Computed values

| Formula | Space group | experiment | Method | Remark | Result |
|---|---|---|---|---|---|
| 3R-GaSe | - | band gap 2.0 eV | SOGGA11-X | - | computed smallest direct gap 3.402 eV |
| HfPtS3Te | P3m1 | - | v2-sregTM | - | mean electron effective mass 0.65 electron masses |
| Ba2SrO3 | Immm | - | HSE06 | - | volume 20 Å³ per atom |
| SrLiIn4Pd2 | Immm | - | PBEsol | - | bulk modulus 61 GPa |
| AlGaAsSb | R3m | - | LDA | doubtful: it includes the strain energy of another functional's geometry | formation energy -0.2 eV per atom |
| Ba2MgTe2Cl2 | I4/mmm | - | r²SCAN | - | formation energy -2.0 eV per atom |
| ordered AlP0.6Sb0.4 | I-4m2 | - | PBEsol | - | hole mass (harmonic mean over directions) 0.260 m_e; shear modulus (Hill average) 36.96 GPa; Young's modulus (Hill average) 94.47 GPa; elastic constant C11 129.6 GPa; elastic constant C12 31.07 GPa |
| Sr4CdCuP2As2 | Pm | - | MN12-L | - | density of states within about 0.2 eV of the Fermi level 0.393 states/eV per atom |